{"compound": "Zn2YSbO6", "space_group": "R3, No. 146", "method": "PBEsol", "static permittivity": 20}
{"compound": "InAl4N4As", "space_group": "I-4", "method": "PBEsol", "static permittivity": 12}
{"compound": "Sr2SnGeP4", "space_group": "I-4", "method": "PBEsol", "remark": "doubtful", "static permittivity": 22}
{"compound": "Li3N", "space_group": "P6/mmm", "system": "+2% biaxial strain in the (0001) plane, other dimensions held", "measured": "unstrained Li3N (P6/mmm): static permittivity = 10.5 (in the basal plane, infrared reflectivity)", "method": "AM05", "remark": "doubtful", "static permittivity": 12}
{"compound": "InAl2As3", "space_group": "Imm2", "system": "+2% uniaxial strain along [001]", "method": "PBEsol", "remark": "doubtful", "static permittivity": 13}
{"compound": "sodium fluorotitanate (Na2TiF6)", "space_group": "P-31m, No. 162", "method": "PBEsol", "static permittivity": 7}
{"compound": "RbMg4Sb3", "space_group": "P4/mmm", "method": "r²SCAN+D4", "static permittivity": 13}
{"compound": "Ca2AsH", "space_group": "P4/nmm, No. 129", "method": "PBEsol", "static permittivity": 20}
{"compound": "CdK2Rb2P2", "space_group": "R-3m, No. 166", "method": "PBEsol", "remark": "doubtful", "static permittivity": 9}
{"compound": "normal spinel magnesium orthotitanate", "measured": "static permittivity = 14 (ceramic, approximate)", "method": "PBEsol", "static permittivity": 10}
{"compound": "Al3P2As", "space_group": "P3m1", "method": "PBEsol", "static permittivity": 11}
{"compound": "SrGeCl6", "space_group": "R-3m, No. 166", "method": "SOGGA", "remark": "doubtful: it relaxed to a cell whose proportions differ from the given one's by over 8%", "static permittivity": 6}
{"compound": "PbLiSeF", "space_group": "P4/nmm", "method": "PBEsol", "static permittivity": 51}
{"compound": "PdCsO6Cl", "space_group": "P312, No. 149", "method": "PBEsol", "static permittivity": 9}
{"compound": "ordered In0.4Al0.6P0.2As0.8", "space_group": "Imm2, No. 44", "method": "PBEsol", "remark": "doubtful", "static permittivity": 13}
{"compound": "BaKAs", "space_group": "F-43m, No. 216", "method": "PBEsol", "remark": "doubtful", "static permittivity": 11}
{"compound": "IrCaNaH6", "space_group": "P4/nmm, No. 129", "method": "PBEsol", "static permittivity": 9}
{"compound": "TiSiO4", "space_group": "F-43m", "measured": "Ti0.5Si0.5O2 (alloy): static permittivity = 23 (sol-gel film calcined at 600 C, 0.5 kHz to 13 MHz, approximate)", "method": "PBEsol", "static permittivity": 5}
{"compound": "ordered AlP0.5As0.5", "space_group": "Pmn21, No. 31", "system": "+1.2% uniaxial deformation along [010]", "method": "PBEsol", "static permittivity": 11}
{"compound": "NiRbO6I", "space_group": "P312, No. 149", "method": "PBEsol", "remark": "doubtful", "static permittivity": 8}
{"compound": "CdLi2SiSe4", "space_group": "I-42m, No. 121", "method": "PBEsol", "static permittivity": 9}
{"compound": "ordered Sn0.75Si0.25O2", "space_group": "I-42m, No. 121", "method": "PBEsol", "static permittivity": 25}
{"compound": "KCNSe", "space_group": "Pbcm, No. 57", "method": "PBEsol", "static permittivity": 7}
{"compound": "AuNa2K3O2Te", "space_group": "P-4m2, No. 115", "method": "r²SCAN+D3(BJ)-ATM", "static permittivity": 11}
{"compound": "CdUO4", "space_group": "R-3m, No. 166", "system": "biaxially strained by +4.5% in the (0001) plane, cell otherwise fixed", "method": "PBEsol", "static permittivity": 37}
{"compound": "ordered Hf0.5Zr0.5O2", "space_group": "Cmmm, No. 65", "measured": "Hf0.5Zr0.5O2 (orthorhombic Pca2_1 (ferroelectric), Pca21): static permittivity = 32 (film, 10 nm, 300 K, capacitance-electric field measurement)", "method": "PBEsol", "static permittivity": 30}
{"compound": "ordered Ga0.5Al0.5P", "space_group": "P3m1, No. 156", "system": "(0001) in-plane biaxial strain of +1%", "method": "PBEsol", "static permittivity": 12}
{"compound": "4H-GeC", "space_group": "P63mc", "system": "-4.5% uniaxial strain along [0001], other dimensions held", "method": "r²SCAN+D3(BJ)-ATM", "static permittivity": 10}
{"compound": "NaCdInCl6", "space_group": "P312", "method": "PBEsol", "static permittivity": 8}
{"compound": "Na2Ge4O9", "space_group": "Pca21, No. 29", "method": "PBEsol", "static permittivity": 11}
{"compound": "Sr4ZnCdPb4O2S12", "space_group": "P-4", "method": "PBEsol", "remark": "doubtful", "static permittivity": 12}
{"compound": "ordered Sc0.6In0.4N", "space_group": "Immm, No. 71", "system": "(100) in-plane biaxial strain of +3%", "method": "PBEsol", "remark": "doubtful", "static permittivity": 72}